1. Pt$_{2}$RhFe$_{5}$ (I4/mmm): PBEsol cell parameter a 5.267 Å, length of lattice vector c 7.315 Å, mass density 12.64 g cm⁻³, average distance from each atom to its closest neighbor 2.610 Å, shortest Fe–neighbor distance in the first coordination shell 2.610 Å, maximum first-shell bond length around iron 2.633 Å
2. zinc-blende Si$_{0.5}$Ge$_{0.5}$, +2% uniaxial strain along [001], other dimensions held: r2SCAN reciprocal of the direction-averaged inverse hole effective mass 0.153 m0, elastic strain energy 3.693 meV atom⁻¹, tension-positive uniaxial stress 2.898 GPa
3. AlBiS (Pnma): PET-OMat-S (machine-learned potential) (remark: without LO-TO splitting) highest optical phonon frequency at Γ 390 1/cm
4. In$_{4}$Gd (P2$_{1}$/m): PBEsol minimum optical phonon frequency ω$_{min}$ at the Γ point (imaginary modes negative) 32.06 1/cm
5. Ni$_{2}$MnZr$_{2}$ (Immm): PBEsol formation energy -0.28 eV/atom
6. GaB$_{4}$As$_{3}$PSb (P1), at 6 GPa: r2SCAN average volume per atom 14.9 Å³ per atom
7. C$_{14}$H$_{18}$Ag$_{2}$Cl$_{4}$N$_{2}$ (C2/m), -3% biaxial strain in the (001) plane: HISS (remark: doubtful) average electron effective mass 1.71 m0
8. CdZn2SeTe2 (P3m1), +1.5% uniaxial strain along [11-20]: HSE06 computed direct gap E$_{g}$,dir 0.991 eV, elastic strain energy 0.559 meV atom⁻¹, tension-positive uniaxial stress 0.796 GPa
9. TaPb$_{2}$O$_{4}$ (I4/mmm): r2SCAN mass density 10.25 g cm⁻³, average distance from each atom to its closest neighbor 2.144 Å, cell parameter a 3.987 Å, length of lattice vector c 13.44 Å, mean bond length between the Pb site and its 9 nearest neighbours 2.856 Å
10. Mg$_{2}$SrSb$_{2}$O$_{8}$ (R$\bar{3}$): HSE06 average volume per atom 13.6 Å³ per atom
11. SrSiTaVO$_{8}$ (P3): LDA+U computed direct gap E$_{g}$,dir 3.196 eV
12. AlInSc$_{3}$N$_{5}$ (R3m), +0.75% biaxial strain in the (10-10) plane: r2SCAN computed direct gap E$_{g}$,dir 2.006 eV
13. Hf2SnS4Te2 (P3m1): LDA electronic DOS in a window of about ±0.2 eV centered on the Fermi energy 0.254 states/eV per atom
14. PdFeS$_{2}$ (P$\bar{6}$m2): MACE-MPA-0 (machine-learned potential) bulk modulus B 86 GPa
15. NiPd$_{3}$Co$_{4}$ (Immm): PBEsol average volume per atom 12.1 Å³ per atom
16. C$_{13}$H$_{11}$Br$_{2}$N$_{2}$Sb (Cm), +2% biaxial strain in the (001) plane, other dimensions held: r2SCAN computed direct gap E$_{g}$,dir 2.313 eV
17. Ti2Ta2SSe7 (P3m1), on the lattice of Hf2Ta2SSe7: HSE06+D3(BJ) electronic DOS in a window of about ±0.4 eV centered on the Fermi energy 0.357 states/eV per atom
18. delafossite InCuO$_{2}$ (R$\bar{3}$m), -1.5% uniaxial strain along [1-100]: PBEsol cell parameter a 3.277 Å, length of lattice vector c 17.37 Å, mass density 6.426 g cm⁻³, average distance from each atom to its closest neighbor 1.912 Å, strain averaged over the two transverse directions 0.398 %; vs observed: unstrained InCuO2 (3-layer polytype, R-3m): a = 3.29, c = 17.39 Å (powder)
19. PtMg$_{2}$O$_{4}$ (Cmmm): HSE06 average volume per atom 11.0 Å³ per atom
20. SnCoLaN (P4/nmm): r2SCAN electronic DOS in a window of about ±0.2 eV centered on the Fermi energy 0.312 states/eV per atom, spin polarization near E$_{F}$ 2.24 %, largest local magnetic moment (spin contribution) 1.492 μ_B
21. C$_{6}$H$_{4}$N$_{2}$Se (P2$_{1}$/c), at 3 GPa: r²SCAN+D3(BJ) maximum first-shell bond length around carbon 1.385 Å, relative volume change -13.49 %
22. tetragonal RuSrO$_{3}$ (I4/mcm), at 1.5 GPa: r2SCAN cell parameter a 5.507 Å, length of lattice vector c 7.975 Å, mass density 6.500 g cm⁻³, average distance from each atom to its closest neighbor 2.097 Å, shortest Sr–neighbor distance in the first coordination shell 2.555 Å, maximum first-shell bond length around strontium 3.040 Å; vs observed: RuSrO3 (orthorhombic, Pnma) at ambient pressure: density 6.484 g/cm³
23. NiCo$_{5}$ (Cmmm): OFR2 (remark: doubtful: it includes the strain energy of another functional's geometry) formation energy 0.01 eV/atom
24. TiZrHfSe$_{6}$ (Cm), +2% uniaxial strain along [100]: rev-vdW-DF2 average volume per atom 24.1 Å³ per atom